Simulation summary

1. rhombohedral GeSi5C5Sn (R3, No. 146), biaxial ε∥ = +2%, (0001) plane: HSE06@PBE calculated smallest direct gap 2.710 eV
2. alpha-quartz SiO2 (P3221), +0.75% uniaxial strain along [0001]: DFT-PBE calculated smallest direct gap 6.060 eV; vs lab value: unstrained SiO2 (P42/mnm): optical gap 8.75 eV (single crystal, 290 K, optical absorption threshold)
3. rutile TiO2, uniaxial strain ∥ [001]: +2%: HSEsol calculated smallest direct gap 3.245 eV; vs lab value: unstrained TiO2 (rutile, P42/mnm): smallest direct gap 3.2 eV
4. cubic CsCl (Pm-3m, No. 221), biaxial ε∥ = -4.5%, (110) plane: GW (G0W0 from LDA) calculated smallest direct gap 7.450 eV; vs lab value: unstrained CsCl (Pm-3m): band gap 8.3 eV
5. orthorhombic In5P2As3 (Imm2, No. 44): DFT-HSE06 calculated smallest direct gap 0.707 eV; vs lab value: In5P2As3 (alloy, F-43m): band gap 0.79 eV (film, 77 K, photoluminescence)
6. rhombohedral Mg2HfSiO6 (R3, No. 146), +2.4% [0001] uniaxial strain, lateral dimensions fixed: HSE06@PBE calculated smallest direct gap 6.563 eV
7. WMoO6, ultrathin sheet, uniaxial ΔL/L0 = +2% along the in-plane direction orthogonal to a shortest lattice vector: DFT-PBEsol calculated smallest direct gap 2.361 eV
8. B1 SrTe, biaxial ε∥ = +3%, (001) plane: GW (G0W0 from PBE) calculated smallest direct gap 3.733 eV; vs lab value: unstrained SrTe (Fm-3m): smallest direct gap 3.6 eV (optical spectroscopy)
9. orthorhombic HgZn3Se2Te2 (Pmm2, No. 25), +1.5% [100] uniaxial strain, lateral dimensions fixed: DFT-PBEsol calculated smallest direct gap 0.286 eV
10. MoW3Se8, sheet: LAK calculated smallest direct gap 1.574 eV
11. monoclinic Sr2SeSO6 (Pm, No. 6): r²SCANh calculated smallest direct gap 5.032 eV
12. rhombohedral B2SbAs (R3m, No. 160): DFT-HSE06 calculated smallest direct gap 1.888 eV
13. monoclinic MgCdZnO3 (Cm, No. 8), +1.5% [010]/[001] shear strain: PBE+D3 calculated smallest direct gap 0.862 eV
14. TlGaTe2, ultrathin sheet, uniaxial ΔL/L0 = +1.5% along the in-plane direction orthogonal to a shortest lattice vector: HSE06@PBE calculated smallest direct gap 1.221 eV
15. monoclinic W3MoSe4Te4 (Cm, No. 8): DFT (LDA) calculated smallest direct gap 0.849 eV
16. Ge2Si3C5 (P3m1): DFT-HSE06 calculated smallest direct gap 4.210 eV